Simulation summary

A neutral N vacancy (site 2 of 8) in Mg3ZnSi4N8 (P1) (32-atom cell, from the pure elements) was studied in DFT-PBEsol, where its formation energy equals 5.3 eV.
Within SevenNet-l3i5 (machine-learned potential), P substituting for N in TiZrN2 (R-3m) (1 in 14) is found to have a substitution energy of 2.3 eV.
Within DFT-PBEsol, Ti(Hf) (15-fold site) in hafnium cobalt silicide (Hf3Co2Si3) (No. 63) (16.7% Ti) is found to have a density of states within about 0.4 eV of the Fermi level of 0.745 states/eV per atom.
Within DFT-PBEsol, intermetallic Pd2Ga (No. 62) is found to have a density of states within about 0.4 eV of the Fermi level of 0.378 states/eV per atom.
Within LDA (VWN), the (111) facet of gamma′-Co3Ta (6.2 Å film) (remark: doubtful: it includes the strain energy of another functional's geometry) is found to have a surface energy of 3.3 J/m².
Within PBE+D3(BJ), the (11-20) facet of wurtzite gallium antimonide (6.5 Å film) is found to have a calculated smallest direct gap of 0.949 eV. When GaSb (P63mc) is measured, the band gap is 0.84 eV (nanostructure, monochromated valence EELS onset).
Within DFT-r2SCAN, V(I)[0] in a sheet of CIY (24-atom cell) is found to have a density of states within about 0.4 eV of the Fermi level of 0.273 states/eV per atom.
Within PBE+D3, ordered Sn0.625Si0.25Ge0.125 (No. 121) (remark: doubtful: it includes the strain energy of another functional's geometry) is found to have an energy of mixing from SiGe3 and Sn3Si in the P-4m2 structure of 16.24 meV/atom.
Within DFT-PBEsol, a freestanding sheet of MoS2SeTeW is found to have an energy of mixing from WMoS3Te and WMoSe3Te as such sheets of 15.44 meV/atom.
The (11-20) surface of RuNiGe4 (R-3m) (8.1 Å film) was studied in DFT-r2SCAN, where its density of states within about 0.2 eV of the Fermi level equals 0.498 states/eV per atom.
Within DFT-PBEsol, Zr2NbN3 (P-3m1) is found to have a formation energy of -1.7 eV per atom.
The (001) facet of In (indium) (No. 139) (6.9 Å film) was studied in MACE-MPA-0 (machine-learned potential) (remark: doubtful), where its surface energy equals 0.4 J/m². When In (I4/mmm) is measured, the mean surface energy is 0.674 J/m² (high temperature, near melting point).
AlGeKO4 (No. 159) was studied in HSE06@PBE, where its calculated widest gap near the Fermi level equals 5.644 eV and its calculated gap between filled and empty levels equals 5.644 eV.
The (0001) surface of Mn3Sn (P63/mmc) (4.2 Å film) was studied in DFT-r2SCAN, where its density of states within about 0.2 eV of the Fermi level equals 0.845 states/eV per atom, its spin polarisation near the Fermi level equals -44.09 % and its largest spin moment on one atom equals 3.381 μB.
ordered NbAs0.5P0.5 (No. 44) was studied in DFT-PBEsol (remark: without LO-TO splitting), where its highest zone-center phonon equals 379 cm⁻¹.
Within DFT-PBEsol, ordered Na0.25Li0.75F (No. 221) is found to have a volume of 9 Å³ per atom.
rorisite (CaClF) (No. 129) was studied in WC, where its electron effective mass equals 0.70 electron masses.
AsIn3PSb (No. 156) was studied in DFT-PBE, where its bulk modulus equals 46 GPa.
Within HSE06@PBE, N substituting for S (site 1 of 3) in Sn2PtS6 (P-3m1) (1 in 24) is found to have a calculated widest gap near the Fermi level of 1.207 eV, a calculated gap between filled and empty levels of 1.207 eV and a largest spin moment on one atom of 0.286 μB.
ZrTiO4 (C2/m) was studied in DFT-PBE, where its volume equals 13 Å³ per atom.
Within DFT-PBEsol, C substituting for N (next to 2 Nb and 4 Ta) in TaNbN2 (Pmm2) (12.5% C) is found to have a lattice constant a of 2.859 Å, a lattice constant b of 2.942 Å, a lattice constant c of 5.094 Å, a mean distance from the doped site to its 6 nearest neighbours of 2.217 Å and a change in volume per atom of 0.566 %.
The (100) facet of intermetallic FeCoNi (No. 107) (4.9 Å film) was studied in DFT-PBEsol, where its mean distance to the nearest neighbour equals 2.347 Å, its distance between the film's outermost nuclei equals 3.530 Å and its shortest distance between two atoms equals 2.262 Å.
Cd substituting for In in HgIn2 (I4/mmm) (5.56% Cd) was studied in DFT-PBEsol, where its lattice constant a equals 3.504 Å, its lattice constant c equals 12.01 Å, its mean distance from the doped site to its 12 nearest neighbours equals 3.284 Å and its change in volume per atom equals -0.277 %.
Within DFT (LDA), the (010) surface of NbWB2 (Amm2) (6.4 Å film) is found to have a surface energy of 4.3 J/m².